First-principles data

We ran PBE+D3(BJ) on monoclinic Mo3ReS5Se3 (space group No. 6) (+1.5% (001) biaxial strain) and found that its maximum distance from Se to its first-shell neighbors is 2.548 Å and its strain along the (001) plane normal is -0.708 %.

When Br2Cl3F3 (space group Cm) is calculated with PBE+D3(BJ) (remark: doubtful), the electron band mass is 0.99 m₀.

We ran LAK on PbSi5C2Ge4 (space group Pm) (on the lattice of SnSi5C2Ge4) (remark: doubtful) and found that its DOS within ~0.4 eV of E$_{F}$ is 0.198 states/eV per atom.

When BC$_{2}$P (space group P222$_{1}$, orthorhombic) (-2.4% uniaxial strain along [100]) is calculated with PBE+D3(BJ) (remark: doubtful: it includes the strain energy of another functional's geometry), the strain energy is 4.052 meV atom⁻¹.

We ran PET-MAD-S 1.6 (machine-learned potential) on InGaAl3As5 (space group No. 44) and found that its formation enthalpy is -0.52 eV atom⁻¹.

When cubic BZO (space group Pm-3m, cubic) is calculated with DFT-PBE, the mean atomic volume is 15.3 Å³/atom. When it is measured, the volume is 14.73 Å³/atom (diffraction).

We ran DFT-r2SCAN on HfSnS$_{3}$O (space group Cm, monoclinic) and found that its minimum distance from Hf to its nearest neighbors is 1.909 Å and its maximum distance from Hf to its first-shell neighbors is 2.217 Å.

When W3NbS4Se4 (space group P-6m2) is calculated with DFT-PBE (remark: doubtful: it includes the strain energy of another functional's geometry), the formation enthalpy is -0.72 eV atom⁻¹.

We ran DFT-PBE on InBSeF4 (space group F-43m) (remark: doubtful) and found that its DOS within ~0.2 eV of E$_{F}$ is 0.107 states/eV per atom.

We ran MACE-MPA-0 (machine-learned potential) on W6RhPt (space group P4/mmm) and found that its bulk modulus B is 283 GPa.

We ran DFT (LDA) on scandium mononitride (space group Fm-3m, cubic) and found that its mean atomic volume is 10.9 Å³/atom. When ScN (Fm-3m) is measured, the volume is 11.39 Å³/atom (diffraction).

We ran DFT (LDA) on V3B4 (space group Immm) (-0.8% biaxial strain in the (001) plane) and found that its mean atomic volume is 8.0 Å³/atom. Experimentally, unstrained V3B4 (Immm) has a volume of 8.52 Å³/atom (diffraction).